DFT results

According to HSE06, In8AlGaP6As4 (No. 5) has a calculated smallest direct gap of 1.133 eV.
In experiments on CuScO2 (R-3m), the optical gap is 3.88 eV (3-layer polytype, powder, UV-vis absorption spectra). At the GW (G0W0@PBE) level, rhombohedral copper scandium oxide shows a calculated smallest direct gap of 3.488 eV.